Computed values

Task: estimate the rev-vdW-DF2 result for Br3F (space group Cmc21) (at 2 GPa).
Answer: calculated lowest direct band-gap energy E_dir 1.433 eV

Q: What does DFT-r2SCAN give for Cd4Mg3S2Se5 (space group R3m) (-1.2% biaxial strain in the (11-20) plane)?
A: The energy relative to the unstrained structure is 2.950 meV/atom and the direction-averaged in-plane stress σip (positive for tension) is -1.784 GPa.

Task: estimate the HSE06@PBE result for InAl3As2P2 (space group Pm).
Answer: calculated lowest direct band-gap energy E_dir 2.200 eV

Task: estimate the MACE-MPA-0 (machine-learned potential) result for NiCu2Sn4 (space group R-3m) (-1.5% biaxial strain in the (0001) plane).
Answer: volume per atom 19.9 Å^3/atom

Task: estimate the r²SCAN-L result for MnFe5CoNi (space group Immm).
Answer: density of states within about 0.2 eV of the Fermi energy 0.864 states/eV per atom, spin polarization near the Fermi level -15.53 % and largest atomic spin magnetic moment 2.575 Bohr magnetons

Task: estimate the DFT-r2SCAN result for MgHg4S4Se (space group Imm2).
Answer: calculated lowest direct band-gap energy E_dir 0.202 eV

Task: estimate the PET-OMat-S (machine-learned potential) result for Mg2BiI (space group P4/mmm).
Answer: elastic stiffness coefficient c11 38.09 GPa, elastic stiffness coefficient c12 55.18 GPa, elastic stiffness coefficient c13 16.75 GPa, elastic stiffness coefficient c33 85.42 GPa and elastic stiffness coefficient c44 14.52 GPa

Q: What does rev-vdW-DF2 give for MoO3 (molybdic anhydride) (space group Cmcm)?
A: The volume per atom is 12.7 Å^3/atom.
In the lab, MoO3 (Pnma) shows a volume of 12.69 Å³/atom (diffraction).

Task: estimate the SCAN result for TiPdPb (space group F-43m).
Answer: ΔHf -0.51 eV atom⁻¹

Task: estimate the DFT-r2SCAN result for NbMo2O6 (space group P42/mnm) (-3% biaxial strain in the (100) plane).
Answer: c-axis length 8.283 Å, density ρ 6.336 g/cm^3, mean nearest-neighbor separation 1.976 Å, shortest center-to-vertex distance in the O coordination polyhedron 1.941 Å, longest O–X distance (X = first-shell neighbor) 2.088 Å and ε⊥ (normal to the (100) plane) 3.374 %

Task: estimate the DFT-r2SCAN result for ZrAl3-type Pd3In (space group I4/mmm) (-1% biaxial strain in the (001) plane).
Answer: volume per atom 16.0 Å^3/atom

Task: estimate the PET-MAD-S 1.6 (machine-learned potential) result for KTaF6 (potassium hexafluorotantalate(V)) (space group P42/mcm).
Answer: elastic stiffness coefficient c44 0.86 GPa and Voigt-Reuss-Hill Poisson ratio ν_VRH 0.434

Task: estimate the PET-OMat-S (machine-learned potential) result for MgLu2S3 (space group P-3m1).
Answer: ΔHf -1.71 eV atom⁻¹

Q: What does DFT-HSE06 give for SnB2VO6 (space group R-3) (remark: doubtful: the k-points may have missed a band edge, or a crossing of bands)?
A: The calculated bandgap energy is 2.17 eV.

Q: What does DFT-r2SCAN give for NbAg3 (space group P4/nmm) (-0.5% uniaxial strain along [001])?
A: The a-axis length is 2.833 Å, the c-axis length is 17.32 Å, the density ρ is 9.948 g/cm^3, the mean nearest-neighbor separation is 2.833 Å, the shortest center-to-vertex distance in the Nb coordination polyhedron is 2.833 Å and the longest Nb–X distance (X = first-shell neighbor) is 3.025 Å.

Q: What does DFT-PBEsol give for PdIn (space group Pm-3m)?
A: The calculated bandgap energy is 0.00 eV.
In the lab, it shows a band gap of 0 eV (B2, a metal, no gap).

Q: What does DFT-PBEsol give for CaB2S4 (space group Cccm)?
A: The GH is 33.58 GPa, the polycrystalline Young's modulus (Hill) is 83.25 GPa, the Voigt-Reuss-Hill Poisson ratio ν_VRH is 0.239, the longitudinal wave velocity of the polycrystalline aggregate is 6.149 km s⁻¹ and the vt (polycrystal) is 3.599 km s⁻¹.

Task: estimate the PET-OMAD-S (machine-learned potential) result for cubic caesium lead chloride (+2% uniaxial strain along [110]).
Answer: volume per atom 35.6 Å^3/atom
In the lab, unstrained CsPbCl3 (Pm-3m) shows a volume of 35.22 Å³/atom (diffraction).

Q: What does DFT-r2SCAN give for TiRhCo2 (space group P4/mmm)?
A: The Voigt-Reuss-Hill Poisson ratio ν_VRH is 0.280, the longitudinal wave velocity of the polycrystalline aggregate is 6.638 km s⁻¹, the vt (polycrystal) is 3.669 km s⁻¹ and the θD^el is 529.7 K.

Q: What does DFT-PBEsol give for MnCdNi2 (space group I4/mmm)?
A: The ΔHf is 0.06 eV atom⁻¹.

Q: What does SCAN+rVV10 give for SrMgCr2O8 (space group I-4m2)?
A: The effective mass of electrons is 1.53 m_0.

Task: estimate the DD-PBE0 result for Cs4WO5 (space group I4).
Answer: calculated lowest direct band-gap energy E_dir 5.586 eV

Q: What does DFT-HSE06 give for YRhH6 (space group R-3m) (-3% uniaxial strain along [0001])?
A: The average transverse strain is 0.627 %.

Task: estimate the HSE06+D3 result for LuBr3 (lutetium tribromide) (space group P63/m).
Answer: volume per atom 35.6 Å^3/atom

Q: What does DFT-r2SCAN give for CaAsF (space group Cmcm) (remark: doubtful: the k-mesh, or the interpolation on it, may be too coarse)?
A: The density of states within about 0.2 eV of the Fermi energy is 0.112 states/eV per atom.

Task: estimate the PET-MAD-S 1.6 (machine-learned potential) result for SnSi3C2Ge2 (space group P-4m2) (remark: without LO-TO splitting).
Answer: highest phonon wavenumber at q = 0 (without LO–TO splitting) 838 cm^-1

Task: estimate the DFT-PBEsol result for Mn3Co2Ni7 (space group Pmmm).
Answer: ΔHf -0.04 eV atom⁻¹

Task: estimate the OFR2 result for α-elemental tin.
Answer: volume per atom 34.4 Å^3/atom
In experiments on it, the volume is 34.19 Å³/atom (diffraction).

Task: estimate the DD-r²SCANH result for C6H4BCl3N2Te (space group C2/m).
Answer: calculated lowest direct band-gap energy E_dir 2.833 eV

Q: What does DFT-PBEsol give for In4GaAs3Sb2 (space group Imm2) (+2.25% biaxial strain in the (010) plane)?
A: The density of states within about 0.2 eV of the Fermi energy is 0.545 states/eV per atom, the energy relative to the unstrained structure is 9.667 meV/atom and the direction-averaged in-plane stress σip (positive for tension) is 2.741 GPa.

Q: What does DFT-PBEsol give for B7N2P5 (space group I-4m2)?
A: The ΔHf is -0.33 eV atom⁻¹.

Task: estimate the rev-vdW-DF2 result for SnTiBr6 (space group C2/m).
Answer: calculated lowest direct band-gap energy E_dir 0.740 eV